Simulation summary

HSE06 hybrid DFT gives silicon dioxide (space group Imma) a theoretical Eg^dir of 7.27 eV and a theoretical band-gap energy (incl. SOC) of 7.27 eV. Experimentally, SiO2 (P42/mnm) has an optical gap of 8.75 eV (single crystal, 290 K, optical absorption threshold). Experimentally, SiO2 (phase not stated) has a band gap of 9.0 eV (300 K).
HSE06 hybrid DFT predicts that Na₂Ba₃Cr₄F₂₀ (space group P2₁/c) has a theoretical Eg^dir of 5.48 eV.